Calculated properties

We ran vdW-DF on lithium bismuth niobium oxide (Li2BiNbO6) (R-3, rhombohedral) and found that its Θ_D (elastic) is 487.5 K.

When a two-dimensional crystal of Zr2SSe3 is calculated with PBE+D3(BJ), the IP is 5.61 eV.

We ran LDA on IrAl2 intermetallic (Fm-3m, cubic) and found that its min. optical phonon freq. at Γ (imag. as negative) is 249.8 cm^-1.

When potassium sodium chloride (K3Na2Cl5) (Immm, orthorhombic) (+1% uniaxial strain along [010], other dimensions held) is calculated with PBEsol, the energy relative to the unstrained structure is 0.004 meV atom⁻¹ and the axial stress under uniaxial loading (tensile positive) is 0.443 GPa.

We ran PBEsol on SnHfSi2O8 (Imm2) (+0.8% biaxial strain in the (001) plane) and found that its hole effective mass (harmonic mean over directions) is 1.619 mₑ, its energy relative to the unstrained structure is 1.206 meV atom⁻¹ and its average in-plane stress (σ_xx + σ_yy)/2 (tensile > 0) is 2.764 GPa.

When B3 AlP (+2.25% biaxial strain in the (001) plane, other dimensions held) is calculated with RPBE (remark: without LO-TO splitting), the maximum zone-center phonon frequency (no LO-TO splitting) is 398 cm^-1. Measurements on unstrained AlP (zincblende, F-43m) find a zone-centre TO phonon of 439.4 cm⁻¹ (single crystal).

We ran rev-vdW-DF2 on Ta2Si4C3Ge3 (P3m1, trigonal) and found that its electronic DOS in a window of about ±0.4 eV centered on the Fermi energy is 0.375 states/eV per atom.

When rhombohedral BiFeO3 (R3c) (+0.75% biaxial strain in the (0001) plane) is calculated with PBEsol, the atomic volume is 12.2 Å3/atom. Measurements on unstrained BiFeO3 (R3c) find a volume of 12.48 Å³/atom (diffraction).

We ran PET-MAD-S 1.6 (machine-learned potential) on tantalum arsenide (TaAs) (I4_1md, tetragonal) and found that its C44 is 81.90 GPa, its VRH Poisson's ratio is 0.246, its v_L (polycrystal) is 4.723 km/s, its S-wave velocity of the polycrystalline material is 2.741 km/s and its Θ_D (elastic) is 349.9 K.

We ran PBE on La7Pt3 intermetallic (P6_3mc, hexagonal) and found that its crystallographic density D_x is 8.386 g/cm³, its average distance from each atom to its closest neighbor is 2.981 Å, its unit-cell parameter a is 10.39 Å, its unit-cell edge length c is 6.597 Å and its average of the 6 shortest interatomic distances from the Pt site is 3.021 Å.

When hafnium zirconium selenide (HfZrSe4) (I-4m2, tetragonal) (at 4.5 GPa) is calculated with PBEsol (remark: without LO-TO splitting), the maximum zone-center phonon frequency (no LO-TO splitting) is 230 cm^-1.

When lithium niobium silver oxide (LiNb2AgO6) (R32, rhombohedral) is calculated with PET-OMat-S (machine-learned potential), the atomic volume is 11.9 Å3/atom.

When lithium strontium indium phosphide (LiSrIn3P4) (P-43m, cubic) is calculated with MACE-MPA-0 (machine-learned potential) (remark: without LO-TO splitting), the maximum zone-center phonon frequency (no LO-TO splitting) is 321 cm^-1.

When tantalum niobium phosphide (TaNb4P5) (Amm2, orthorhombic) is calculated with r2SCAN, the crystallographic density D_x is 7.365 g/cm³, the average distance from each atom to its closest neighbor is 2.539 Å, the unit-cell parameter a is 3.321 Å, the cell parameter along the b axis is 3.329 Å, the unit-cell edge length c is 28.86 Å and the average of the 6 shortest interatomic distances from the P site is 2.541 Å.

When indium gallium aluminum phosphide (In3GaAl3P7) (R3m, rhombohedral) is calculated with PBE+D3, the calculated E_g is 1.01 eV.

When ZnHgSeTe (Pmm2) is calculated with Stillinger-Weber (force field), the bulk elastic modulus is 56 GPa.